Computed values

Formula  Symmetry  Functional  Room-temperature resistivity [μΩ-cm]  experimental value
Ti4Ge3Si  P21/m  r²SCAN  30.9  -
ZrCa₂N₂  P-3m1  r²SCAN  15.7  -
Zr6CN5  C2/m  r²SCAN  17.0  -
Y₃Se₂S₂  C2/m  GGA-PBEsol  34.1  -
Nb₂ZrC₂  R-3m  r²SCAN  18.1  -
Y₃LaSe₄  R-3m  r²SCAN  35.4  -
Y3ZrN4  Cmmm  r²SCAN  16.5  -
MnP-type PdGe  Pnma  r²SCAN  15.0  PdGe (Pnma): resistivity = 30 μΩ cm (film, 295 K)
Al₃Au₇Ca₂  P2/m  r²SCAN  31.6  -
Ru₄Ti₃Si  P4/mmm  r²SCAN  13.7  -
Ni₂HoB  P6₄22  r²SCAN  57.5  -
ReTi₂B₂  P4/mbm  r²SCAN  11.4  -
AlMoSi  P3₂12  r²SCAN  47.0  -
AlTa₂C MAX phase  -  r²SCAN  13.4  resistivity = 23 μΩ cm (273 K)
Y₅TlTe₄  I4/m  r²SCAN  38.4  -
Pb₄Pd₁₅Hf  P4/mmm  r²SCAN  42.8  -
monoclinic Nb₆C₅  -  r²SCAN  34.5  -
SrNiIn4  Cmcm  r²SCAN  16.8  -
C40 NbSi₂  -  r²SCAN  30.7  resistivity = 50.4 μΩ cm (bulk material, depends strongly on preparation)
Ga₄CuPt  P4/mmm  r²SCAN  10.6  -
CuHf₄Si₃  Pmm2  r²SCAN  30.4  -
C49 HfSi₂  -  GGA-PBEsol  16.0  resistivity = 60 μΩ cm (orthorhombic, 298 K)
Sc₈As₄S₃  C2/m  r²SCAN  44.9  -
Ga₅Mg₂  I4/mmm  r²SCAN  16.6  -
PbTm₃C  Pm-3m  r²SCAN  30.2  -
Re₂PrSi₂  Imma  r²SCAN  41.3  -
CdAgCs₂  R3m  GGA-PBEsol  26.8  -
La₅AsTe₄  Immm  r²SCAN  27.6  -
rock-salt LaSe  Fm-3m  GGA-PBEsol  17.5  resistivity = 54.1 μΩ cm
NbZrC₂  R-3m  r²SCAN  22.5  Zr0.5Nb0.5C (alloy, Fm-3m): resistivity = 68 μΩ cm (before irradiation)
Zr₂BS  P6₃/mmc  r²SCAN  27.7  -
Zr₅Ge₂Te₄  R-3m  GGA-PBEsol  85.8  -